| Crystal | Symmetry | Functional | Remark | Heat of formation [eV/atom] | lab value |
|---|---|---|---|---|---|
| Janus SnSSe | - | PBE+D3(BJ) | - | -0.45 | - |
| tetragonal lanthanum dicarbide | I4/mmm, tetragonal | DFT-PBE | - | -0.20 | formation enthalpy -17 kcal/mol (298 K) |
| ordered Cd0.25Zn0.75O | Amm2, orthorhombic | DFT-PBEsol | - | -1.32 | - |
| ordered InTe0.5Se0.5 | R3m, rhombohedral | r2SCAN+D3(BJ) | doubtful: it includes the strain energy of another functional's geometry | -0.53 | - |
| ordered In0.5Ga0.5Sb | P3m1, trigonal | DFT-PBE | doubtful: it includes the strain energy of another functional's geometry | -0.10 | - |
| ordered Mg0.75Zn0.25F2 | Immm, orthorhombic | DFT (r2SCAN) | - | -3.52 | - |
| B2 IrAl | Pm-3m, cubic | r2SCAN+rVV10 | doubtful: it includes the strain energy of another functional's geometry | -1.05 | formation enthalpy -185.5 kJ/mol (powder, direct synthesis calorimetry) |
| ordered In0.25Ga0.75P0.5Sb0.5 | Fmm2, orthorhombic | DFT-PBEsol | - | -0.16 | - |
| MgHgZnTe3 | P3m1, trigonal | DFT-PBE | doubtful: it includes the strain energy of another functional's geometry | -0.46 | - |
| Ta12GaGe3 | Fm-3, cubic | DFT-PBE | - | -0.13 | - |
| scheelite-type lutetium orthovanadate | I41/a, tetragonal | DFT (r2SCAN) | - | -3.26 | - |
| Al4PAs2Sb | Cm | DFT (LDA) | doubtful: it includes the strain energy of another functional's geometry | -0.38 | - |
| zinc metastannate (ZnSnO3) | C2/m, monoclinic | SevenNet-l3i5+D3(BJ) (machine-learned potential) | - | -1.60 | - |
| TiVP2Te6 | C2, monoclinic | MACE-MPA-0 (machine-learned potential) | doubtful: it includes the strain energy of another functional's geometry | -0.23 | - |
| Ba2ZnBiSb | Ima2, orthorhombic | DFT-PBE | - | -0.81 | - |
| sodium oxide (Na2O) | Fm-3m, cubic | DFT (LDA) | doubtful: it includes the strain energy of another functional's geometry | -1.41 | formation enthalpy -1.437 eV/atom (298 K) |
| rubidium hexaiodoplatinate (Rb2PtI6) | Fm-3m, cubic | PET-MAD-S 1.6 (machine-learned potential) | - | -1.08 | - |
| Sn5PbS4Se2 | Amm2 | DFT-PBEsol | - | -0.46 | - |
| SnSi4Ge3C2 | Imm2 | revPBE | doubtful: it includes the strain energy of another functional's geometry | 0.34 | - |
| ordered In0.6Ga0.4As0.2Sb0.8 | R3m, rhombohedral | DFT (LDA) | - | -0.10 | - |
| LuScGeSiO7 | P1, triclinic | DFT-PBE | doubtful: it includes the strain energy of another functional's geometry | -2.81 | - |
| MoSeTe | Pm, monoclinic | PBE+D3(BJ) | - | -0.39 | - |
| ordered Sn0.2Ge0.8 | C2/m, monoclinic | DFT (LDA) | doubtful: it includes the strain energy of another functional's geometry | 0.05 | - |
| HfGe2SiO8 | Pm, monoclinic | revPBE | doubtful: it includes the strain energy of another functional's geometry | -2.07 | - |
| ordered Cd0.2Hg0.8Te | I-4m2, tetragonal | PBEsol+D3 | - | -0.09 | - |
| ordered In0.4Ga0.4Al0.2P | Cm, monoclinic | r2SCAN+D4 | doubtful: it includes the strain energy of another functional's geometry | -0.48 | - |
| diiron arsenide (Fe2As) | P-62m, hexagonal | DFT-PBE | - | -0.07 | - |
| Sc5InN6 | C2/m, monoclinic | SevenNet-l3i5 (machine-learned potential) | - | -1.57 | - |
| ordered Hf0.25Zr0.25Ti0.5O2 | C222, orthorhombic | DFT-PBEsol | - | -3.35 | - |
| Pt2NiCu9 | P4/mmm, tetragonal | DFT-PBE | doubtful: it includes the strain energy of another functional's geometry | -0.06 | - |
| ordered AlP0.5As0.5 | R3m, rhombohedral | PBE+D3(BJ) | doubtful: it includes the strain energy of another functional's geometry | -0.50 | - |
| Pd2GeSi | P21 | RPBE | doubtful: it includes the strain energy of another functional's geometry | -0.32 | - |